Computed values

V2S5 (I4/mmm); r²SCAN; volume per atom 28.9 Å^3/atom
high cristobalite (SiO2), ε_[001] = +3.6%, uniaxial; PBE+D3(BJ); volume per atom 17.3 Å^3/atom; vs observed: unstrained SiO2 (Fd-3m): volume = 15.04 Å³/atom (diffraction)
LaNbSe4 (P-4m2), at 1.5 GPa; PET-MAD-S 1.6 (machine-learned potential); volume per atom 25.4 Å^3/atom
AuIn2Sn2Sb (R3m); r²SCAN; volume per atom 27.7 Å^3/atom
ordered Mg0.5Zn0.5O (Pmn2_1); PET-OMat-S (machine-learned potential); volume per atom 12.3 Å^3/atom
CoAl2 (P-3m1), at 4 GPa; EAM (force field) (remark: doubtful: it relaxed to a cell whose proportions differ from the given one's by over 8%); volume per atom 14.0 Å^3/atom
InGa3As4 (P-43m); r²SCAN; volume per atom 24.1 Å^3/atom
B2NP (Cm); GFN1-xTB (tight binding); volume per atom 9.8 Å^3/atom
MnFeGe2 (P6/mmm), biaxial ε_∥ = +1%, (0001) plane; DFT-LDA; volume per atom 13.8 Å^3/atom
TiSiC2 (P3m1); PET-MAD-S 1.6 (machine-learned potential); volume per atom 11.7 Å^3/atom
B1 ScSe; GGA-PBE; volume per atom 20.6 Å^3/atom; vs observed: volume = 20.09 Å³/atom (diffraction)
Mo3Mn3B8 (Pmm2); GGA-PBE; volume per atom 8.8 Å^3/atom
PbHg6S7 (R3m); DFT-LDA; volume per atom 25.4 Å^3/atom
MgSnGe2O4 (I4mm); DFT-LDA; volume per atom 14.6 Å^3/atom
NbMn2 (P6_3/mmc), ε_[11-20] = -1%, uniaxial; MACE-MPA-0 (machine-learned potential); volume per atom 13.1 Å^3/atom
VNb2TaO8 (P2/m), ε_[100] = +2%, uniaxial; MACE-MPA-0 (machine-learned potential); volume per atom 12.2 Å^3/atom